{"formula": "MoC", "sg": "P63mc", "xc": "LDA", "N(E) within ~0.2 eV of EF [states/eV per atom]": 0.417, "energy relative to the P3m1 phase [meV atom⁻¹]": -55.68}
{"formula": "MgAgAs-type NiLuSb", "case": "+2.4% equibiaxial strain in (111)", "xc": "PBE", "remark": "doubtful: the gap is so narrow that the bands may be crossed or inverted", "calculated smallest valence-to-conduction band gap at the same k-point [eV]": 1.145}
{"formula": "calcium fluoride", "sg": "Fm3̄m, cubic", "xc": "HSE06@PBE", "calculated electronic band gap [eV]": 9.21, "measured": "band gap 12.0 eV (298 K)"}
{"formula": "magnesium metagermanate", "sg": "R32, rhombohedral", "case": "+2.4% biaxial strain parallel to (0001), zero out-of-plane strain", "xc": "HSE06", "calculated smallest valence-to-conduction band gap at the same k-point [eV]": 4.450, "measured": "unstrained MgGeO3 (Pbca): optical gap 5.68 eV (polycrystal, 295 K, diffuse reflectance)"}
{"formula": "NiCs₂F₅", "sg": "C2/m, monoclinic", "xc": "PBE+U", "average volume per atom [Å3/atom]": 19.4}
{"formula": "rhombohedral CsGeCl3", "sg": "R3m", "case": "+1.5% biaxial strain in the (0001) plane", "xc": "WC", "average volume per atom [Å3/atom]": 29.7}
{"formula": "CuBr2", "case": "sheet", "xc": "PBE", "remark": "doubtful", "N(E) within ~0.2 eV of EF [states/eV per atom]": 0.567}
{"formula": "breithauptite (NiSb)", "sg": "P63/mmc", "case": "+1% biaxial strain in the (0001) plane", "xc": "r2SCAN", "average volume per atom [Å3/atom]": 17.3, "measured": "unstrained NiSb (P63/mmc): volume 17.28 Å³/atom (diffraction)"}
{"formula": "MoTa₂HfC₄", "sg": "Pmm2, orthorhombic", "xc": "r2SCAN", "N(E) within ~0.2 eV of EF [states/eV per atom]": 0.332}
{"formula": "B31 nickel monosilicide", "case": "+1% uniaxial strain parallel to [010]", "xc": "LDA (VWN)", "N(E) within ~0.2 eV of EF [states/eV per atom]": 0.251}
{"formula": "ordered W₀.₈Mo₀.₂N", "sg": "P6̄m2, hexagonal", "case": "+1% uniaxial deformation along [0001], cell otherwise fixed", "xc": "r2SCAN", "N(E) within ~0.2 eV of EF [states/eV per atom]": 0.520, "strain energy per atom [meV atom⁻¹]": 2.096, "uniaxial stress (+ tensile, − compressive) [GPa]": 7.147}
{"formula": "NbPb₂ScO₆", "sg": "Amm2, orthorhombic", "case": "-1% equibiaxial strain in (001)", "xc": "WC", "mh* (harmonic average over directions) [m₀]": 0.575}
{"formula": "PtTiRb₄Br₁₂", "sg": "P3̄m1, trigonal", "xc": "PBE", "calculated electronic band gap [eV]": 1.30}
{"formula": "ScHfN₂", "sg": "P4/nmm, tetragonal", "xc": "PET-MAD-S 1.6 (machine-learned potential)", "average volume per atom [Å3/atom]": 11.5}
{"formula": "lutetium scandate", "sg": "P3m1, trigonal", "xc": "r2SCAN", "average electron effective mass [m₀]": 1.01}
{"formula": "LiAlH4", "sg": "P-43m", "xc": "HSE06@PBE", "calculated electronic band gap [eV]": 4.97}